Calculated properties

Ag2MgSe4Si [I-42m] by r2SCAN+rVV10 -> volume 24.8 Å^3/atom
Ag8S8Sb7W [Cm] by r2SCAN+rVV10 -> volume 26.1 Å^3/atom
BaCuSn3 [I4mm] by r2SCAN+rVV10 -> volume 26.4 Å^3/atom
HfN2Ti [P4/mmm] by r2SCAN+rVV10 -> volume 10.6 Å^3/atom
Ag2BeGeSe4 [I-4] by r2SCAN+rVV10 -> volume 22.6 Å^3/atom
Tl24PbHg7Br40 [I-4m2] by HSEsol -> volume 31.9 Å^3/atom
In3NO3 [R-3m] by HSE06 -> volume 13.6 Å^3/atom
La7Ga16MoO36 [Cm] by r2SCAN -> volume 12.8 Å^3/atom
AlFe3Ga [R-3m] by r2SCAN -> volume 13.7 Å^3/atom
CaZr27Ti26C54 [P-1] by r2SCAN -> volume 11.7 Å^3/atom
ScZrMnNi3 [R3m] by r2SCAN -> volume 14.2 Å^3/atom
Ta2Nb3 [I4/mmm] by r2SCAN -> volume 18.0 Å^3/atom
Ir2NaO6 [P-31m] by r2SCAN -> volume 13.0 Å^3/atom
Ag2S [Cmcm] by r2SCAN -> volume 20.4 Å^3/atom [experimental value: Ag2S (P21/c): volume = 18.93 Å³/atom (diffraction)]
Cd3O8Ta2 [C2/c] by r2SCAN -> volume 13.8 Å^3/atom
GaMn6V5 [Immm] by r2SCAN -> volume 13.4 Å^3/atom
BaMg6O(PO4)4 [R-3m] by r2SCAN -> volume 10.8 Å^3/atom
Ba3FeO9Ta2 [P-3m1] by r2SCAN -> volume 13.8 Å^3/atom
Ca2Cd3Se5 [I-4m2] by r2SCAN+rVV10 -> volume 30.9 Å^3/atom
2H-AlN, no spin by r2SCAN -> volume 10.4 Å^3/atom [experimental value: AlN (P63mc): volume = 10.43 Å³/atom (diffraction)]
Ge2MgY2 [P4/mbm] by PBEsol -> volume 21.7 Å^3/atom
BaGe3Pd [I4mm] by r2SCAN -> volume 21.8 Å^3/atom
As2O2Sr2Zn3 [I4/mmm] by r2SCAN+rVV10 -> volume 17.3 Å^3/atom
B2MoNi [Pnma] by r2SCAN -> volume 9.2 Å^3/atom